First-principles data

When Ag3Cu3Bi2 in Pmm2 (+3% isotropic strain within the (001) plane) is calculated with DFT (PBE), the atomic volume is 19.3 Å3/atom.
We ran TPSS on CaZn3O4 in I-42m and found that its atomic volume is 13.3 Å3/atom.
When BaSc2SnO6 in R32 is calculated with r2SCAN meta-GGA, the atomic volume is 13.5 Å3/atom.
When copper (Cu) (+2.4% [111] uniaxial strain) is calculated with EAM (force field), the atomic volume is 12.0 Å3/atom. Experimentally, unstrained Cu (Fm-3m) has a volume of 11.58 Å³/atom (diffraction).